monoclinic CaMg5Se6 (calcium magnesium selenide) (C2/m, no. 12), (100)-plane biaxial strain: +1.6%, cell clamped out of plane by r2SCAN-L → theoretical Eg (direct) 2.827 eV
Ni2In-type barium fluoride, P = 4 GPa by DFT-PBEsol → theoretical Eg (direct) 6.009 eV; vs observed: BaF2 (Fm-3m) at ambient pressure: smallest direct gap 11.0 eV (far-UV reflectance)
triclinic C16H4F10N4 (P-1, no. 2), P = 4 GPa by DSH → theoretical Eg (direct) 4.791 eV
monoclinic Ba2Ag2HfSe4S (Cm, no. 8) by DFT-PBEsol (remark: doubtful: the gap is so narrow that the bands may be crossed or inverted) → theoretical Eg (direct) 0.424 eV
CsRbSb2O5 (P1) by DFT-HSE06 → theoretical Eg (direct) 4.719 eV
monoclinic Ge3STe2 (Cm, no. 8) by DFT-r2SCAN → theoretical Eg (direct) 0.919 eV
orthorhombic BaLuAgS3 (barium lutetium silver sulfide) (Cmcm, no. 63) by DFT-PBEsol → theoretical Eg (direct) 1.739 eV
trigonal PbAg2C2O6 (P-3, no. 147) by DFT (LDA) → theoretical Eg (direct) 2.740 eV
rhombohedral LaAlS3 (lanthanum aluminum sulfide) (R-3c, no. 167), uniaxial strain ε = +3% along [1-100] by DFT-PBEsol → theoretical Eg (direct) 1.329 eV
orthorhombic CsTlF2 (cesium thallium fluoride) (Amm2, no. 38), using the RbTlF2 cell parameters by DFT-HSE06 → theoretical Eg (direct) 4.175 eV
monoclinic Pb4H8N2S2 (C2/c, no. 15) by PBE0 → theoretical Eg (direct) 2.936 eV
monoclinic SiTe (silicon monotelluride) (C2, no. 5), uniaxial strain ε = -0.5% along [100] by HSE06+D3 → theoretical Eg (direct) 1.193 eV, E_strained − E_unstrained 0.070 meV per atom, uniaxial stress σ (positive in tension) -0.143 GPa